Calculated properties

compound, symmetry, case, theory, remark, result, measured
trigonal PbGeP2, "P3m1, trigonal", (0001)-plane biaxial strain: -2.4%, LDA, -, calculated band gap 0.0 eV, -
ZrIr2, Fd-3m, -, WC, doubtful: it includes the strain energy of another functional's geometry, formation energy from the elements -0.7 eV atom⁻¹, -
orthorhombic Ti8CN7, "Cmmm, orthorhombic", (001)-plane biaxial strain: +1%, r2SCAN, -, longest Ti–neighbour distance in the first coordination sphere 2.171 Å; strain perpendicular to the (001) plane -0.417 %, -
Cs2AgSbI6, P4/mmm, +3.6% biaxial strain in the (100) plane, WC, -, average volume per atom 45 Å³/atom, -
Zn4S3Se, Pm, -0.75% uniaxial strain along [001], mBJ, -, CBM effective mass 0.25 m_0, -
cubic TbIn2Ga, "Fm-3m, cubic", -, PBEsol, doubtful, density of states within about 0.2 eV of the Fermi energy 2.018 states/eV per atom; mean Fermi velocity ⟨vF⟩ 2.225 10⁵ m/s; spin polarization near the Fermi level -72.28 %, -
δ′-NbN, "P63/mmc, hexagonal", -, PBEsol, doubtful: it includes the strain energy of another functional's geometry, ΔE relative to the B1 phase -152.5 meV atom⁻¹, -
h-BN, -, external pressure of 0.5 GPa, GFN1-xTB (tight binding), doubtful, reciprocal of the direction-averaged inverse hole effective mass 1.225 m_0, -
monoclinic IrPt2PdSi4, "Pm, monoclinic", -, r2SCAN, -, formation energy from the elements -0.7 eV atom⁻¹, -
α-quartz SiO2, -, (0001)-plane biaxial strain: +1%, r2SCAN, -, average volume per atom 13 Å³/atom, "unstrained SiO2 (P3221): volume 12.58 Å³/atom (298 K, diffraction)"
orthorhombic AuAlTeSe, "Pmm2, orthorhombic", external pressure of 8 GPa, PBE+D3(BJ), -, longest Te–neighbour distance in the first coordination sphere 2.744 Å; volume change -13.25 %, -
monoclinic SnSi5C6, "C2, monoclinic", -, PBE, -, CBM effective mass 0.29 m_0, -
monoclinic CuInW2O8, "P2, monoclinic", uniaxial strain ε = -1% along [001], PBEsol, -, longest Cu–neighbour distance in the first coordination sphere 2.370 Å, -
MgO, Fm-3m, +4.5% biaxial strain in the (111) plane, PBEsol, -, average volume per atom 10 Å³/atom, "unstrained MgO (Fm-3m): volume 9.34 Å³/atom (300 K, diffraction)"
orthorhombic CrMnAs2, "Pmc21, orthorhombic", -, SCAN, doubtful: it includes the strain energy of another functional's geometry, formation energy from the elements -0.3 eV atom⁻¹, -
hexagonal HfO2, "P6222, hexagonal", -, r2SCAN, -, energy relative to the rutile phase 377.8 meV atom⁻¹, -
YSc6InN8, C2/m, -1.5% biaxial strain in the (001) plane, PBEsol, -, E_strain 7.594 meV atom⁻¹; ⟨σ∥⟩ (tension positive) -6.838 GPa, -
GeSn3Si2N8, C2, -0.75% biaxial strain in the (001) plane, SevenNet-l3i5 (machine-learned potential), -, average volume per atom 13 Å³/atom, -
wurtzite ZnO, P63mc, "-2.4% biaxial strain in the (0001) plane, other dimensions held", Tersoff (force field), -, min. optical phonon freq. at Γ (imag. as negative) -30.33 cm⁻¹, -
rhombohedral HfTa2MoC4, "R3m, rhombohedral", uniaxial strain ε = +3% along [1-100], r2SCAN, -, average Poisson strain -0.688 %, -
tetragonal GePbO2, "P4mm, tetragonal", -, rev-vdW-DF2, -, formation energy from the elements -1.2 eV atom⁻¹, -
cubic LiH, "Fm-3m, cubic", (111)-plane biaxial strain: -3.6%, MACE-MPA-0 (machine-learned potential), -, E_strain 8.823 meV atom⁻¹; ⟨σ∥⟩ (tension positive) -5.493 GPa, -
orthorhombic GeSi3O8, "Immm, orthorhombic", (001)-plane biaxial strain: +0.75%, PBEsol, -, cell parameter a 5.513 Å; b-axis length 6.035 Å; c lattice constant 6.024 Å; density 4.720 g/cc; mean NN distance 1.790 Å; smallest first-neighbour distance of germanium 1.871 Å, -
trigonal LaScO3, "P3m1, trigonal", -, PBE, doubtful: the cell is unstable against strain in DFT, C11 181.7 GPa; C12 135.1 GPa; C13 63.70 GPa; C33 110.5 GPa; C44 54.19 GPa, -
rhombohedral Hf2Zr2C3N, "R-3m, rhombohedral", (0001)-plane biaxial strain: -1%, r2SCAN, -, average volume per atom 12 Å³/atom, -
trigonal ScGe2SbTe5, "P3m1, trigonal", -, rev-vdW-DF2, -, calculated Eg^dir 0.423 eV, -
hexagonal GaN, -, -, LDA, -, calculated band gap 1.9 eV, band gap 3.39 eV (bulk)
half-Heusler TiCoAs, F-43m, -, GW (G₀W₀@PBE), -, calculated Eg^dir 2.165 eV, -
SiZr5N6, C2/m, -, PBE, -, formation energy from the elements -1.4 eV atom⁻¹, -
trigonal Sc2Ge2Te5, "P-3m1, trigonal", -, GLLB-SC, -, reciprocal of the direction-averaged inverse hole effective mass 0.540 m_0, -
La5Sn3, P63/mcm, +3% biaxial strain in the (10-10) plane, MACE-MPA-0 (machine-learned potential), -, average volume per atom 35 Å³/atom, -
cubic Ba2PbTiO6, "Fm-3m, cubic", -, PBE, doubtful: it includes the strain energy of another functional's geometry, formation energy from the elements -2.4 eV atom⁻¹, -